## V2FeIr [Immm, no. 71]
DFT (r2SCAN) results
mean atomic volume: 13.0 Å^3/atom

## BaTeO2(SO4) [P2_12_12_1, no. 19]
DFT (r2SCAN) results
mean atomic volume: 18.4 Å^3/atom

## Li4Mn3Sn2O9 [P6_3cm, no. 185]
hybrid DFT (HSE06) results
mean atomic volume: 10.9 Å^3/atom

## Cs3PdPb4 [Pmmn, no. 59]
DFT (r2SCAN) results
mean atomic volume: 44.9 Å^3/atom

## ScPd2B [P6222]
DFT (r2SCAN) results
mean atomic volume: 14.9 Å^3/atom

## β-BFO
r2SCAN+U results
mean atomic volume: 12.0 Å^3/atom
measured: BiFeO3 (R3c): volume = 12.36 Å³/atom (296 K, diffraction)

## Co3Ga2 [R-3m]
DFT-PBEsol results
mean atomic volume: 11.5 Å^3/atom

## Ba2Zn4Mn2As2Te5 [P-3m1, no. 164]
r2SCAN+rVV10 results
mean atomic volume: 28.8 Å^3/atom

## Nb2V4O9 [Cc, no. 9]
DFT (r2SCAN) results
mean atomic volume: 10.7 Å^3/atom

## Bi2GeSe5 [Pm, no. 6]
r2SCAN+rVV10 results
mean atomic volume: 28.7 Å^3/atom

## Y2Zn2TaN5 [Cmc21]
DFT (r2SCAN) results
mean atomic volume: 14.1 Å^3/atom

## Mg2Ga2O3 [Cm, no. 8]
DFT (r2SCAN) results
mean atomic volume: 13.2 Å^3/atom

## BaSrHf2N4 [R-3m, no. 166]
DFT (r2SCAN) results
mean atomic volume: 14.9 Å^3/atom

## Na2Cd2OTe2 [I4/mmm]
DFT-PBEsol results
mean atomic volume: 23.1 Å^3/atom

## BeGeO3 [R-3c, no. 167]
DFT (r2SCAN) results
mean atomic volume: 8.3 Å^3/atom

## Mn5FeGe3 [P6_3/mcm, no. 193]
DFT (r2SCAN) results
mean atomic volume: 13.8 Å^3/atom

## CuNiFeKrS4 [P1, no. 1]
r2SCAN+rVV10 results
mean atomic volume: 19.8 Å^3/atom

## SrLaAl [P2/m]
DFT (r2SCAN) results
mean atomic volume: 36.6 Å^3/atom

## ZrSi2N4 [I-4, no. 82]
DFT (r2SCAN) results
mean atomic volume: 11.8 Å^3/atom

## BaCeCl5 [C2/c, no. 15]
r2SCAN+U results
mean atomic volume: 27.4 Å^3/atom

## CaNb4Pd2 [I4/mmm]
DFT (r2SCAN) results
mean atomic volume: 18.5 Å^3/atom

## ZnSn2SiO5 [P2_1/c, no. 14]
r2SCAN+rVV10 results
mean atomic volume: 15.4 Å^3/atom

## AlVN2 [P6_3/mmc, no. 194]
DFT (r2SCAN) results
mean atomic volume: 8.3 Å^3/atom

## Ca2TiSe4 [P2_1, no. 4]
DFT (r2SCAN) results
mean atomic volume: 26.5 Å^3/atom